Calculated properties

Co$_{2}$FeMn in P2/m, +1% uniaxial strain along [100] / DFT (PBE) / lattice parameter a 2.501 angstrom / b 4.005 angstrom / c 4.700 angstrom / mass per unit volume 8.179 g/cm³ / avg. NN distance r$_{NN}$ 2.449 angstrom / distance from iron to the closest atom in its first coordination shell 2.443 angstrom
CrKGe$_{3}$O$_{8}$ in P-1 / r2SCAN meta-GGA / calculated gap between occupied and unoccupied bands at the sampled k-points (may overestimate the band gap, reported as 0 below 0.1 eV) 2.28 eV
ZnZrO2Br2 in P4mm / PBE+D3(BJ) (remark: doubtful) / hole effective mass (harmonic mean over directions) 1.002 m_0
ordered In$_{0.5}$Al$_{0.5}$P$_{0.75}$As$_{0.25}$ in R3m, -3.6% biaxial strain in the (0001) plane / SevenNet-0 (machine-learned potential) / V/N 23.1 Å^3/atom
ordered Sn$_{0.5}$Ge$_{0.25}$Si$_{0.25}$O$_{2}$ in Pmmm / rigid-ion Morse (force field) / arithmetic mean of the Voigt and Reuss shear moduli 122.2 GPa / VRH-averaged elastic modulus E 316.0 GPa / Poisson's ratio (Hill) 0.292 / speed of sound (longitudinal, polycrystalline) 8.183 km/s / polycrystalline shear wave velocity 4.431 km/s / θ$_{D}$ from the mean sound velocity 675.3 K
4H-SnS2 in P63mc / r2SCAN+D3(BJ) / calculated bandgap energy 1.59 eV [experiment: band gap 2.22 eV (4-layer polytype, optical absorption)]
LuSBr in Pmmn / rev-vdW-DF2 / V/N 27.5 Å^3/atom
cryolite-type YNa$_{3}$Cl$_{6}$ / DFT (PBEsol) / ΔE$_{f}$ -2.06 eV per atom
rhombohedral GaLaO$_{3}$ in R-3c / DFT (PBE) / calculated smallest direct gap 3.439 eV [experiment: GaLaO3 (orthorhombic perovskite, Pnma): band gap 4.4 eV]
Ti$_{4}$CN$_{3}$ in Pm-3m, at 10 GPa / r2SCAN meta-GGA / density of electronic states g(E) within roughly 0.2 eV on either side of the Fermi level 0.351 states/eV per atom
ordered CdS$_{0.4}$Se$_{0.4}$Te$_{0.2}$ in I-4m2 / DFT (PBEsol) (remark: without LO-TO splitting) / highest Γ-point phonon frequency 263 1/cm
AgLaO$_{2}$ in R-3m, -1% uniaxial strain along [0001] / DFT (PBEsol) / calculated smallest direct gap 2.898 eV